DFT results

With SCAN, we obtain for BaSrCrSnO6 [F-43m] a calculated bandgap energy of 0.00 eV.
With PBEsol, we obtain for ZrVCu2Ga4 [P4mm] a calculated bandgap energy of 0.00 eV.
Calculations on orthorhombic FeCoPtNi [Pmmm] with PBEsol+SOC yield a calculated bandgap energy of 0.00 eV.
Calculations on orthorhombic magnesium metagermanate (MgGeO₃) [Pnma] (at the lattice parameters of MgSiO₃) with HSE06 yield a calculated bandgap energy of 6.61 eV. In experiments on unstrained MgGeO3 (Pbca), the optical gap is 5.68 eV (polycrystal, 295 K, diffuse reflectance).
With M06-SX, we obtain for CrAsSe [Pca21] (spins parallel) a calculated bandgap energy of 1.70 eV.
Calculations on tetragonal AuGaS₂ [P4₂/m] (at the lattice parameters of AuAlS₂) with TASK yield a calculated bandgap energy of 3.83 eV.
Calculations on WTa3S8 [P-6m2] with HSE06 yield a calculated bandgap energy of 0.00 eV.
Calculations on CuSb [P21/m] (at 4 GPa) with rMS-RPBEl yield a calculated bandgap energy of 0.00 eV.
With HSE06, we obtain for Al2CS [R-3m] a calculated bandgap energy of 0.72 eV.
Calculations on Mg3Hg3Se4Te2 [P3m1] with PBEsol yield a calculated bandgap energy of 0.00 eV.
Calculations on tetragonal FeNiAu₂ [P4mm] with PBEsol+DMFT yield a calculated bandgap energy of 0.00 eV.
With PBEsol, we obtain for cubic UNi₄Al [F4̄3m] a calculated bandgap energy of 0.00 eV.
With HSE12, we obtain for hexagonal TlCuSe [P6₃/mmc] a calculated bandgap energy of 0.67 eV. When TlCuSe (P4/nmm) is measured, the band gap is 0.56 eV (polycrystal, doped, Arrhenius fit of Hall carrier density).
With WC, we obtain for Al5Sb3Te3 [Pmm2] a calculated bandgap energy of 0.59 eV.
Calculations on Pt5Sn2 [P4/mmm] (+1% uniaxial strain along [110]) with HSE06 yield a calculated bandgap energy of 0.00 eV.
With AM05, we obtain for orthorhombic CoPtNiSi₃ [Pmm2] (under uniaxial strain of -2.4% in the [100] direction) a calculated bandgap energy of 0.00 eV.